Calculated properties

NiPd3S4 [P42/m] by r2SCAN meta-GGA → V/N 17 Å^3/atom
GdO6PdSb [P312] by r2SCAN meta-GGA → average Bader charge of Gd 2.29 e, average Bader charge of Pd 1.53 e, average Bader charge of Sb 3.04 e, average Bader charge of O -1.14 e
YGa3Si [C2/m] by r2SCAN meta-GGA → shear elastic modulus 38.7 GPa, Young's modulus (Y) 98.3 GPa, Poisson ratio 0.27, theoretical density 5.58 g/cm³, K 69.9 GPa, AU 0.70
Rh2Si2U [I4/mmm] by r2SCAN meta-GGA → V/N 16 Å^3/atom [experiment: volume 15.94 Å³/atom (diffraction)]
LiNbFeGe [F-43m] by HSE06 hybrid DFT → calculated Eg^dir 2.04 eV, calculated band gap with SOC 1.24 eV
C18Mn13Y10 [I-43m] by r2SCAN meta-GGA → average Bader charge of Y 1.86 e, average Bader charge of Mn 0.59 e, average Bader charge of C -1.45 e
B6Bi4O15 [C2/c] by r2SCAN meta-GGA → me* 1.20 m_e
C14H12CdN4OS2 [C2/c] by r2SCAN+rVV10 → first-order pressure coefficient of the electronic gap -83.7 meV/GPa, calculated dE_g/d ln V 1.47 eV, calculated direct band gap deformation potential ∂Eg,dir/∂ln V 1.47 eV, K 17.6 GPa
LaLi2N4Tc [Pmn2_1] by r2SCAN meta-GGA → electric field gradient Vzz at Li -0.12 ×10²¹ V/m², Li-site field-gradient asymmetry parameter 0.68, abs(CQ) for Li 0.116 MHz, highest ν_NQR(Li) 0.062 MHz, electric field gradient Vzz at La 11.5 ×10²¹ V/m², La-site field-gradient asymmetry parameter 0.31
Ca3YPd8 [R3m] by r2SCAN meta-GGA → NN Pd–Pd separation 2.69 Å, NN Ca–Pd separation 3.13 Å, NN Y–Pd separation 3.15 Å
Co7Ni5 [Pmm2] by r2SCAN meta-GGA → net magnetization 1.49 T, spin polarisation at the Fermi level -72 %
Au2In2Sr [I4/mmm] by r2SCAN meta-GGA → spectral reflectance R(λ) at 450 nm 50 %, spectral reflectance R(λ) at 550 nm 68 %, spectral reflectance R(λ) at 633 nm 70 %, spectral reflectance R(λ) at 650 nm 69 %
TaTiZn4 [F-43m] by r2SCAN meta-GGA → elastic constant C11 261 GPa, elastic constant C12 82.2 GPa, elastic constant C44 75.2 GPa
CsK2S4Sb [I-42m] by r2SCAN+rVV10 shifted to the HSE06 gap → n∞ 1.89, optical dielectric constant 3.57, refractive index at a wavelength of 589 nm 1.96, double refraction at long wavelengths 0.027, birefringence (λ = 589 nm) 0.028, reciprocal dispersive power 18
Y2Ir4ZnGe3 [P-4m2] by r2SCAN meta-GGA → electric field gradient Vzz at Y 2.59 ×10²¹ V/m², Y-site field-gradient asymmetry parameter 0.06, electric field gradient Vzz at Zn -0.81 ×10²¹ V/m², Zn-site field-gradient asymmetry parameter 0.00, abs(CQ) for Zn 2.39 MHz, highest ν_NQR(Zn) 0.718 MHz
AlCr4CuSe8 [F-43m] by r2SCAN shifted to the HSE06 gap → n∞ 3.14, optical dielectric constant 9.84, refractive index at a wavelength of 589 nm 4.02, E_onset (direct absorption, α = 1/μm) 1.72 eV, calculated E_onset − Eg 0.59 eV, E_onset (direct absorption, α = 10/μm) 1.93 eV
GdI6In [C2] by r2SCAN+rVV10 shifted to the HSE06 gap → index of refraction at 589 nm almost perpendicular to the ab-plane 2.33, refractive index at 589 nm in a direction 5° from the a axis 2.42, n (E ∥ b, λ = 589 nm) 2.42
Ba2F7Mn2O3P [P2_1/c] by r2SCAN+U → me* 0.53 m_e
B6Co21Sb2 [Fm-3m] by r2SCAN meta-GGA → net spin moment 0.9 μ_B/atom
chloraluminite (AlCl3·6H2O) by r2SCAN+rVV10 → mean Al Bader volume 3.1 Å3, mean O Bader volume 17.0 Å3, mean H Bader volume 1.8 Å3, mean Cl Bader volume 34.6 Å3
BPd2 [Pnnm] by r2SCAN meta-GGA → Pd 4d partial density of states at the Fermi level per eV per Pd atom 0.17, B 2p partial density of states at the Fermi level per eV per B atom 0.23
NaCl-type yttrium bismuthide by r2SCAN+rVV10 → shear elastic modulus 37.3 GPa, Young's modulus (Y) 92.9 GPa, Poisson ratio 0.24, theoretical density 7.94 g/cm³, K 60.5 GPa, AU 1.1
MnNi4Cu3 [P2/c] by r2SCAN meta-GGA → mean Mn Bader volume 10.4 Å3, mean Ni Bader volume 11.3 Å3, mean Cu Bader volume 11.3 Å3
Hf2TcIr [Fm-3m] by r2SCAN meta-GGA → DOS(EF) 0.15 per eV per atom
LaSbSc [P4/nmm] by r2SCAN+rVV10 → DOS at the Fermi level (SOC included) 0.60 per eV per atom
K3O8P2Tb [P2_1/m] by r2SCAN meta-GGA → elastic constant C46 0.3 GPa
Pd3Pt2Zn [Cmmm] by r2SCAN meta-GGA → E_f -0.3 eV per atom
Ca2Ag3Zn4In [P-4m2] by r2SCAN meta-GGA → product of resistivity and electron mean free path along the least favourable axis 23.1 ×10⁻¹⁶ Ω m²
CoNi6Rh [P4/mmm] by r2SCAN meta-GGA → electric field gradient Vzz at Co 4.96 ×10²¹ V/m², Co-site field-gradient asymmetry parameter 0.00, abs(CQ) for Co 50.3 MHz, highest ν_NQR(Co) 10.8 MHz, electric field gradient Vzz at Rh -0.67 ×10²¹ V/m², Rh-site field-gradient asymmetry parameter 0.00
Pd4Sc3Zn [R-3m] by r2SCAN meta-GGA → ε2^inter(3 eV) 6.0, ε2^inter(5 eV) 13
C3GaHf4 [P6_3/mmc] by r2SCAN meta-GGA → compression modulus 184 GPa
YU2O6 [Imm2] by r2SCAN+U shifted to the HSE06 gap → refractive index along the a axis at 589 nm 1.95, n (E ∥ b, λ = 589 nm) 1.94, index of refraction along c at a wavelength of 589 nm 2.25